DFT results

rhombohedral BaTiO3 [R3m], +2% biaxial strain in the (10-10) plane / DFT (PBEsol) / lowest optical phonon at the zone centre (negative if imaginary): 148.9 cm⁻¹ / mean lattice thermal conductivity at 300 K: 5.615 W/(m K) / lattice thermal conductivity across the c axis at 300 K: 5.868 W/(m K) / lattice thermal conductivity along the c axis at 300 K: 5.111 W/(m K) / mean lattice thermal conductivity at 300 K with a single isotope of each element: 5.635 W/(m K) [lab value: unstrained BaTiO3 (P4mm): thermal conductivity = 0.048 W/(cm K) (polycrystal, 300 K), thermal conductivity = 5.5 W/(m K) (in the basal plane, 300 K, steady state), thermal conductivity = 4 W/(m K) (along c, 300 K, steady state)]
TaIr2 [P2/m, monoclinic] / HSEsol / volume: 14.8 Å³/atom
CaPdO3 [Cmcm, orthorhombic] / TASK / electron effective mass: 1.13 m_e
LaPd4Zn [Cmmm, orthorhombic], -4.5% biaxial strain in the (100) plane / DFT (PBEsol) (remark: without LO-TO splitting) / highest zone-center phonon: 285 cm-1